DFT results

compound, symmetry, case, method, remark, result, experiment
Ru3As7P5, P1, +3% uniaxial strain along [010], PBEsol, without LO-TO splitting, maximum zone-center phonon frequency (no LO-TO splitting) 418 1/cm, -
KScTe₂, No. 160, -, r2SCAN, -, atomic volume 33 Å³ per atom, -
3R-WS2, R3m, "+3.6% uniaxial strain along [11-20], other dimensions held", GFN1-xTB (tight binding), doubtful: it relaxed to a cell whose proportions differ from the given one's by over 8%, calculated minimum vertical band gap 1.886 eV, "unstrained WS2 (3R, R3m): smallest direct gap 2.06 eV (77 K, A exciton transition energy, exciton binding not added)"
ordered Sc₀.₂₅Al₀.₇₅N, No. 160, +0.75% isotropic strain within the (0001) plane, r2SCAN, -, low-frequency dielectric constant 10, "Sc0.25Al0.75N (alloy, wurtzite, P63mc): static permittivity 22 (film, along c, 300 K, capacitance-voltage)"
V₃C₂N, No. 71, -, r2SCAN, -, "near-Fermi-level density of states (DOS, window half-width ≈ 0.2 eV) 0.610 states/eV per atom", -
KNaBa₂Br₆, No. 146, -1.5% isotropic strain within the (0001) plane, HSE06, -, calculated minimum vertical band gap 5.780 eV, -
Ta₃Au, No. 123, -, HSE06, -, "near-Fermi-level density of states (DOS, window half-width ≈ 0.2 eV) 0.749 states/eV per atom; average Fermi velocity 4.201 10⁵ m/s", -
NbW3, Immm, at 4 GPa, r²SCAN+SOC, -, "near-Fermi-level density of states (DOS, window half-width ≈ 0.2 eV) 0.363 states/eV per atom; average Fermi velocity 7.680 10⁵ m/s", -
SrMgC₂O₆, No. 148, -1% isotropic strain within the (0001) plane, SevenNet-l3i5 (machine-learned potential), -, strain energy per atom 1.350 meV/atom; mean in-plane stress σ∥ (positive = tensile) -1.823 GPa, -
CaMg2Bi2, P-3m1, -, HSE06, -, calculated bandgap energy 1.1 eV, -
GaAlAsBi, No. 156, -, PET-OMAD-S (machine-learned potential), -, enthalpy of formation -0.1 eV/atom, -
AgGa₂AsSe₂, No. 119, -, PET-OMat-S (machine-learned potential), -, elastic constant C44 27.68 GPa; Poisson's ratio (Hill) 0.309; longitudinal acoustic velocity (polycrystalline average) 3.961 km s⁻¹; aggregate shear-wave velocity VS 2.081 km s⁻¹; Debye temperature (elastic) 236.2 K, -